Computed values

IrCrTe in Cmcm, no. 63, at 4 GPa / HSE06+D3(BJ) / DOS within ~0.2 eV of E_F: 0.249 states/eV per atom
Zr8Ru3Pd in P4/mmm / PET-OMat-S (machine-learned potential) / atomic volume: 19.4 A^3/atom
TeSe3O in P1, no. 1 / LDA (remark: doubtful: it includes the strain energy of another functional's geometry) / formation energy from the elements: -0.29 eV atom⁻¹
CuCoTi4 in P4/mmm, no. 123, (110) biaxial strain, ε = +0.5% / PBEsol+DMFT / maximum PM-phase persistent d-shell moment: 0.306 μB / maximum equal-time d-shell moment: 1.676 μB / quasi-particle mass in units of the bare band mass: 1.330
InGa5Sb3As3 in Pmm2 / SevenNet-0 (machine-learned potential) / Hill-averaged shear modulus G_H: 18.39 GPa / VRH Young's modulus: 48.43 GPa / Poisson's ratio ν_H in the Hill approximation: 0.316 / empirical Vickers hardness estimate: 2.777 GPa / v_L (polycrystal): 3.601 km/s / transverse sound velocity v_t of the polycrystalline aggregate: 1.866 km/s
Ba2InO4 in I4/mmm / SCAN+rVV10 / formation energy from the elements: -2.38 eV atom⁻¹
PbAg8 in I4/mmm, no. 139 / PET-MAD-S 1.6 (machine-learned potential) / Hill-averaged shear modulus G_H: 20.27 GPa / VRH Young's modulus: 55.86 GPa / elastic modulus C11: 109.9 GPa / elastic modulus C12: 48.12 GPa / elastic modulus C13: 68.56 GPa / elastic modulus C33: 95.67 GPa
PbSiC2 in Pmm2, no. 25 / rev-vdW-DF2 / atomic volume: 15.7 A^3/atom
CrV3C4 in P4/mmm, no. 123 / HSEsol / B_0: 369 GPa
CaAu2SiSe4 in I222 / GGA-PBEsol (remark: doubtful: it relaxed to a cell whose proportions differ from the given one's by over 8%) / atomic volume: 24.8 A^3/atom
Fe2OsB3 in R32 / r²SCAN / B_0: 321 GPa
brownmillerite In2Sr2O5 in Ima2, no. 46, -0.5% strain applied along the [010] axis / GGA-PBEsol / E_strained − E_unstrained: 0.180 meV atom⁻¹ / uniaxial stress (tension positive): -0.622 GPa
Cu2VZrSi4 in P4mm, no. 99 / HSE06 / DOS within ~0.2 eV of E_F: 0.145 states/eV per atom
B2 PdY / PET-MAD-S 1.6 (machine-learned potential) / atomic volume: 21.5 A^3/atom
Zr3SSe2Te3 in P3m1, on the lattice of Pt3SSe2Te3 / BEEF-vdW / DOS within ~0.2 eV of E_F: 0.246 states/eV per atom
minium (lead(II,IV) oxide), (100) biaxial strain, ε = +1% / r²SCAN / atomic volume: 18.9 A^3/atom [measured: unstrained Pb3O4 (P42/mbc): volume = 18.20 Å³/atom (293 K, diffraction)]
NiCoV2Si2 in P-4m2, no. 115, biaxially strained by +1% in the (001) plane, cell otherwise fixed / AM05 / DOS within ~0.2 eV of E_F: 1.107 states/eV per atom / max. atomic spin moment m_s: 0.001 μB
VHgS2 in Pmc21, no. 26, non-spin-polarized / optB86b-vdW / calculated band-gap energy: 0.00 eV
NaBaAgGeS4 in I-4 / SCAN+rVV10 / effective mass of electrons: 0.60 m_e
Cu9In2Ge in P4/mmm / BEEF-vdW / DOS within ~0.4 eV of E_F: 0.326 states/eV per atom
ordered LaAu2ZnAl0.5Ga0.5 in C222, no. 21 / r²SCAN (remark: doubtful: the k-mesh, or the interpolation on it, may be too coarse) / DOS within ~0.2 eV of E_F: 0.605 states/eV per atom
USbBi in P4/nmm, no. 129, biaxially strained by +3.6% in the (001) plane, cell otherwise fixed / LDA / DOS within ~0.4 eV of E_F: 2.485 states/eV per atom / max. atomic spin moment m_s: 2.067 μB
C15 NbCo2 in Fd-3m / r²SCAN / crystallographic density D_x: 9.434 g/cc / average nearest-neighbor distance ⟨d_NN⟩: 2.494 angstrom / cell parameter a: 6.670 angstrom / mean Nb-site bond distance (CN = 16): 2.796 angstrom [measured: a = 6.76 Å (C15)]
VClBr3 in Pmn21, at 1 GPa / LDA / calculated band-gap energy: 0.00 eV
In3As2Sb in P-3m1, no. 164, -2.4% strain applied along the [0001] axis / PET-OMat-S (machine-learned potential) / atomic volume: 25.3 A^3/atom
NbAu3S3Se in R3m, no. 160 / GGA-PBEsol / formation energy from the elements: -0.36 eV atom⁻¹
Ir2Ru5Si2Ge2 in P3m1, no. 156 / PET-OMat-S (machine-learned potential) / formation energy from the elements: -0.13 eV atom⁻¹
InCr2C in R3m, no. 160 / r²SCAN / formation energy from the elements: 0.14 eV atom⁻¹
MoCr4Al in F-43m / RPA@r²SCAN / formation energy from the elements: -0.01 eV atom⁻¹
AlAg4Sc5 in P4/mmm, no. 123 / PET-OMat-S (machine-learned potential) / B_0: 78 GPa
UPt2Si2 in P4/nmm / r²SCAN / DOS within ~0.2 eV of E_F: 0.605 states/eV per atom / spin polarization near the Fermi level: 14.36 % / max. atomic spin moment m_s: 2.252 μB [measured: ordered moment = 1.93 μB (for U, the component along c, beside a modulation of 0.72 μB, at 2.3 K, by neutron diffraction, on a single crystal)]
SnGaO3 in P-31m, no. 162, at the lattice parameters of AlSnO3 / SevenNet-0 (machine-learned potential) / elastic modulus C11: 217.5 GPa / elastic modulus C12: 113.3 GPa / elastic modulus C13: 74.92 GPa / elastic modulus C33: 174.0 GPa / elastic modulus C44: -6.64 GPa